Simulation summary

Q: What does GGA-PBEsol give for Cd₃HgS₂Se₂ (No. 156) (remark: without LO-TO splitting)?
A: The highest optical phonon frequency at Γ is 284 cm⁻¹.

Task: estimate the PET-OMat-S (machine-learned potential) result for Fe₂Ni₄PdPt (No. 25) (remark: without LO-TO splitting).
Answer: highest optical phonon frequency at Γ 255 cm⁻¹

Task: estimate the GGA-PBE result for GaGeHSr (No. 156) (in the unit cell of CaGaGeH) (remark: without LO-TO splitting).
Answer: highest optical phonon frequency at Γ 1148 cm⁻¹

Q: What does rev-vdW-DF2 give for Fe2SSe (P4/nmm) (+3% biaxial strain in the (001) plane, other dimensions held) (remark: doubtful)?
A: The DOS within ~0.2 eV of EF is 0.629 states/eV per atom, the ΔE vs. the undeformed cell is 18.74 meV atom⁻¹ and the mean in-plane normal stress in the tension-positive convention is 5.626 GPa.

Q: What does GGA-PBEsol give for L12-ordered Au₃Cu?
A: The volume is 15.7 Å3/atom.
In experiments on it, the volume is 15.76 Å³/atom (diffraction).

Q: What does GGA-PBEsol give for AlGaInP₃ (No. 44) ((001) plane strained biaxially by +2%)?
A: The electron band mass is 0.16 m_0.

Task: estimate the PBE0@PBE result for Al₂BiLaO₆ (No. 121) ((001) plane strained biaxially by +3.6%).
Answer: calculated bandgap 4.61 eV

Task: estimate the GGA-PBEsol result for W3Mo5N8 (P-3m1).
Answer: volume 9.9 Å3/atom

Task: estimate the r²SCAN result for CrB-type CaSi.
Answer: volume 23.8 Å3/atom
Measurements on it find a volume of 24.22 Å³/atom (diffraction).

Task: estimate the GGA-PBEsol result for CCo₃ (No. 62) (uniaxially strained by -2.4% along [100]).
Answer: net magnetization 0.70 μB/atom

Task: estimate the GGA-PBEsol result for HfSe₄Sn (No. 115).
Answer: calculated bandgap 0.00 eV

Task: estimate the GGA-PBEsol result for Cd2Sb2O7 (Fd-3m).
Answer: density ρ 7.002 g/cm³, average nearest-neighbor distance 2.051 Å, unit-cell edge length a 10.33 Å and average distance from the Sb site to its 6 nearest neighbors 1.982 Å
When it is measured, a = 10.18 Å (cubic, romeite type).

Task: estimate the GGA-PBEsol result for body-centered cubic Rb (uniaxially strained by +1% along [001]).
Answer: DOS within ~0.2 eV of EF 0.888 states/eV per atom, mean Fermi velocity ⟨vF⟩ 7.295 10⁵ m/s, ΔE vs. the undeformed cell -0.037 meV atom⁻¹ and uniaxial stress (+ tensile, − compressive) -0.017 GPa

Task: estimate the PET-OMat-S+D3(BJ) (machine-learned potential) result for Ga₄SSeTe₂ (No. 156).
Answer: lowest Γ-point phonon frequency excluding acoustic modes (imaginary reported as negative) 19.25 cm⁻¹

Task: estimate the HSE06@PBE result for CdTe₄Zn₃ (No. 6).
Answer: calculated smallest valence-to-conduction band gap at the same k-point 1.890 eV

Q: What does LAK give for Al₄SSe₃ (No. 156)?
A: The calculated bandgap is 1.85 eV.

Task: estimate the LAK result for CoFeLa₂O₆ (No. 12).
Answer: DOS within ~0.4 eV of EF 0.081 states/eV per atom, degree of spin polarisation around EF 51.38 % and largest on-site spin moment 4.013 μ_B

Q: What does PET-OMat-S (machine-learned potential) give for Ge₃N₈Si₃ (No. 146) ((0001) plane strained biaxially by +2.25%)?
A: The volume is 11.1 Å3/atom.

Task: estimate the GGA-PBEsol result for BaNb₂O₆Sr (No. 225).
Answer: density ρ 6.328 g/cm³, average nearest-neighbor distance 2.193 Å, unit-cell edge length a 8.102 Å and average distance from the Nb site to its 6 nearest neighbors 2.026 Å

Task: estimate the GGA-PBE result for Ag₂Sr (No. 227).
Answer: formation enthalpy -0.22 eV per atom

Q: What does LDA give for C₃Ge₂Si₃Sn₂ (No. 160) ((0001) plane strained biaxially by +2%, remaining dimensions unchanged) (remark: doubtful: the k-mesh, or the interpolation on it, may be too coarse)?
A: The DOS within ~0.2 eV of EF is 0.074 states/eV per atom.

Task: estimate the GGA-PBE result for Mn₆P₄Ti (No. 187).
Answer: largest on-site spin moment 1.900 μ_B

Task: estimate the GGA-PBEsol result for CrN (No. 139) ((100) plane strained biaxially by -1.2%).
Answer: largest on-site spin moment 2.075 μ_B, ΔE vs. the undeformed cell 4.372 meV atom⁻¹ and mean in-plane normal stress in the tension-positive convention -6.631 GPa
When unstrained CrN (phase not stated) is measured, the ordered moment is 2.36 μB (for Cr, 4.2 K, low-temperature distorted phase, neutron diffraction).

Q: What does HSE06@PBE give for Tl2ClI (P4/mmm)?
A: The calculated bandgap is 2.28 eV.